Calculated properties

tetragonal LaPd2Sb2 (P4/nmm) / r²SCAN / volume 23.0 Å³ per atom
In2AsTe (P-3m1) / r2SCAN+rVV10 / volume 32.2 Å³ per atom
monoclinic thallium indium disulfide / r2SCAN+rVV10 / volume 27.0 Å³ per atom [experimental value: TlInS2 (P63/mmc): volume 23.43 Å³/atom (diffraction)]
hexagonal Sr3SiO (P63/m), no spin / HSE / volume 26.0 Å³ per atom [experimental value: Sr3SiO (Pnma): volume 25.54 Å³/atom (diffraction)]